Simulation summary

- monoclinic Ca2RuRhO6 in C2/m, No. 12: DFT-PBEsol bulk elastic modulus 174 GPa
- trigonal Nb3VGa2C2 in P3m1, No. 156: OFR2 electronic density of states near the Fermi level (within about 0.4 eV) 0.466 states/eV per atom
- Ca3WN3 in P63/m, (0001) surface, 12.5 Å film: DFT (LDA) electronic density of states near the Fermi level (within about 0.2 eV) 0.346 states/eV per atom
- Y2Ni4ZnGe3 in C222, Al substituting for Ni (site 2 of 3), 1 in 12: PET-OMat-S (machine-learned potential) substitutional energy 0.13 eV
- monoclinic CaY2HfAs4 in P2/m, No. 10, V(Y)^0 defect (site 1 of 2), 32-atom host supercell, chemical potentials taken from the elemental phases: MS-B86bl (remark: doubtful: it includes the strain energy of another functional's geometry) formation enthalpy 5.43 eV
- orthorhombic FrAgS in Cmcm, No. 63, Fr(i)^0 defect, 24-atom host supercell, chemical potentials taken from the elemental phases: hybrid DFT (HSE06) (remark: doubtful: it includes the strain energy of another functional's geometry) formation enthalpy 3.03 eV
- rhombohedral VTa2NbC4 in R3m, No. 160, Vac(Nb)^0 defect, supercell size: 32 atoms: r2SCAN+SOC electronic density of states near the Fermi level (within about 0.4 eV) 0.335 states/eV per atom
- rhombohedral Pb4SSe2Te in R3m, No. 160, V(Pb)^0 defect (next to 6 Se), 32-atom host supercell, chemical potentials taken from the elemental phases: SCAN+rVV10 (remark: doubtful: it includes the strain energy of another functional's geometry) formation enthalpy 2.44 eV
- Y2ScAs2 in P4/mbm, neutral Sc vacancy, 30-atom cell, from the pure elements: MACE-MPA-0 (machine-learned potential) formation enthalpy 1.62 eV
- YScIn2N4 in P21/m, (010) surface, 8.3 Å film: DFT (r2SCAN) VBM depth below vacuum 4.00 eV
- orthorhombic Fe5Ir(010) surface in Cmmm, No. 65, thickness t = 8.6 Å: DFT (r2SCAN) electron work function 3.62 eV
- tetragonal AgZnPS4 in I-4, No. 82, Ge(P) defect, 1 in every 5 substituted: hybrid DFT (HSE06) calculated maximum bandgap in the neighbourhood of the Fermi energy 3.527 eV, calculated HOMO-LUMO energy gap ΔE_HL 0.000 eV; vs lab value: undoped AgZnPS4 (Pna21): optical gap 2.76 eV (at an unstated temperature)
- orthorhombic Ca2MgSbBi(010) surface in Cmc21, No. 36, thickness t = 8.7 Å: DFT (r2SCAN) E_surf 0.62 J m⁻²
- hexagonal GeC (germanium carbide) in P-6m2, No. 187, Si(Ge) defect (3-fold site), 1 in every 16 substituted: DFT (r2SCAN) cell parameter a 3.209 Å, cell parameter along the c axis 10.79 Å, average distance from the impurity site to the 3 nearest atoms 1.904 Å, ΔV/V (per-atom volumes) -0.769 %
- hexagonal Ca2RhIn3(10-10) surface in P63/mmc, No. 194, thickness t = 10.2 Å: DFT-PBEsol E_surf 0.80 J m⁻²
- ScInZnSe3 in P21/m, (010) surface, 7.7 Å film: PET-OMat-S (machine-learned potential) E_surf 0.35 J m⁻²
- tetragonal CsNaTe(100) surface in P4/nmm, No. 129, thickness t = 7.9 Å: DFT (r2SCAN) electron affinity χ 1.85 eV
- tetragonal ordered Hg0.75Zn0.25Se in I-42m, No. 121: hybrid DFT (HSE06) E_f -0.44 eV atom⁻¹
- NaBaIrH6 in F-43m, Ru substituting for Ir, 1 in 4: DFT (LDA) total spin magnetic moment of the cell 1 Bohr magnetons, maximum spin magnetic moment on a single atom 0.852 Bohr magnetons
- MgPSe3, S(Se) defect in a sheet, 1 in every 24 substituted: HISS VBM depth below vacuum 7.00 eV
- monoclinic La4N2O3 in C2/m, No. 12: DFT (LDA) hole effective mass m_h* harmonically averaged over directions 1.155 m_e
- NbPdSi in Pnma, (110) surface, 9.7 Å film: hybrid DFT (HSE06) electron work function 4.16 eV
- orthorhombic HfPtSi in Pnma, No. 62, Mn(Si) defect, 1 in every 8 substituted: DFT-PBEsol (remark: doubtful) total spin magnetic moment of the cell 2.923 Bohr magnetons
- chalcopyrite silver gallium selenide in I-42d, No. 122, Cu(Ag) defect, 1 in every 10 substituted: DFT-PBEsol substitutional energy -0.08 eV
- Ru4Rh5 in I4/mmm, neutral O interstitial, 27-atom cell: MS2 electronic density of states near the Fermi level (within about 0.4 eV) 0.895 states/eV per atom
- CaMg5As4 in P-3m1: HISS calculated VBM–CBM gap 1.95 eV
- monoclinic ordered Cd0.8Zn0.2Te(010) surface in Cm, No. 8, thickness t = 6.8 Å: rev-vdW-DF2 electron affinity χ 3.84 eV
- tetragonal Ti4NbN4(100) surface in I4/m, No. 87, thickness t = 6.7 Å: r2SCAN+rVV10 electron work function 2.93 eV
- orthorhombic ordered WSi0.5Ge1.5 in Amm2, No. 38: DFT (r2SCAN) (remark: doubtful: the cell and its end members may not have kept one structure) enthalpy of mixing ΔH_mix from the Cmcm end members WSi2 and WGe2 26.58 meV/atom
- Nb4CrSi3 in I4/mcm, (101) surface, 4.4 Å film: DFT-PBEsol E_surf 2.51 J m⁻²
- monoclinic Zr5Ta3Co2Ni2 in Cm, No. 8: DFT (r2SCAN) volume 17.0 Å³/atom
- rhombohedral Mg2Zn3Se4Te(11-20) surface in R3m, No. 160, thickness t = 8.2 Å: DFT (r2SCAN) E_surf 0.35 J m⁻²